Formula	Space group	Case	Functional	Remark	Result	measured
orthorhombic NbMo	Cmmm, orthorhombic	-	LDA	-	near-Fermi-level density of states (DOS, window half-width ≈ 0.2 eV) 0.587 states/eV per atom; Fermi-surface average of v_F 8.175 10⁵ m/s	-
trigonal ZrSi3C4	P3m1, trigonal	-	PBEsol	-	length of lattice vector a 3.190 angstrom; c lattice constant 10.64 angstrom; density ρ 3.958 g/cc; average nearest-neighbor distance 1.924 angstrom	-
rhombohedral FeCoC2O6	R-3, rhombohedral	-	PBE	doubtful: it includes the strain energy of another functional's geometry	ΔH_f -1.13 eV/atom	-
LaNi2Si	R-3m	-	PBEsol	-	near-Fermi-level density of states (DOS, window half-width ≈ 0.2 eV) 0.715 states/eV per atom; Fermi-surface average of v_F 4.206 10⁵ m/s	-
cubic In3GaSb4	P-43m, cubic	-	PBE	doubtful	Voigt–Reuss–Hill shear modulus 14.86 GPa; aggregate Young's modulus Y (VRH) 39.49 GPa; c11 53.63 GPa; c12 30.84 GPa; c44 17.74 GPa; VRH Poisson's ratio 0.329	-
cubic CrN	-	-	PBEsol	not the ground state	near-Fermi-level density of states (DOS, window half-width ≈ 0.2 eV) 1.176 states/eV per atom; Fermi-surface average of v_F 2.475 10⁵ m/s; spin polarization near E_F 57.94 %; maximum local spin moment 1.643 μ_B	ordered moment 2.4 μB (for Cr, in the orthorhombic phase below the Néel point, by neutron diffraction)
monoclinic YScAlN3	C2/m, monoclinic	-	WC	-	calculated minimum direct band gap 0.419 eV	-
Li2PbSb2O7	I4/mmm	-	r²SCAN	doubtful	orientationally averaged effective hole mass (harmonic average) 1.372 m_e	-
HfSiO4	P21	-	revPBE	doubtful: it includes the strain energy of another functional's geometry	ΔH_f -2.81 eV/atom	HfSiO4 (I41/amd): formation enthalpy -3.542 eV/atom (powder, 298 K, drop solution calorimetry)
Ru3Ti	Immm	-	PBE	-	density ρ 10.17 g/cc; average nearest-neighbor distance 2.551 angstrom; length of lattice vector a 3.000 angstrom; unit-cell edge length b 4.367 angstrom; c lattice constant 8.750 angstrom; mean Ti-site bond distance (CN = 14) 2.822 angstrom	-
rhombohedral Zr2FeCu3	R-3m, rhombohedral	-	WC	doubtful	near-Fermi-level density of states (DOS, window half-width ≈ 0.2 eV) 0.893 states/eV per atom	-
monoclinic Al3InN4	Cm, monoclinic	uniaxial [010] strain of -1.5%	PBEsol	doubtful	orientationally averaged effective hole mass (harmonic average) 0.735 m_e	-
monoclinic HgPb2Sn	Cm, monoclinic	-	AM05	-	N(E_F) 0.495 states/eV per atom; Fermi-surface average of v_F 10.37 10⁵ m/s	-
monoclinic IrPd2Au3	C2/m, monoclinic	-	PBEsol	-	length of lattice vector a 9.343 angstrom; unit-cell edge length b 2.795 angstrom; c lattice constant 8.024 angstrom; density ρ 17.45 g/cc; average nearest-neighbor distance 2.788 angstrom; conventional unit-cell parameter β 115.2 deg	-
monoclinic Si2GeN4	P2_1/m, monoclinic	uniaxial [100] strain of +2%	LDA	-	mean atomic volume 11.0 Å^3/atom	-
trigonal Hf2SSe2Te	P3m1, trigonal	+3.38% [11-20]/[0001] shear strain	PBE+D3(BJ)	doubtful	near-Fermi-level density of states (DOS, window half-width ≈ 0.2 eV) 0.196 states/eV per atom	-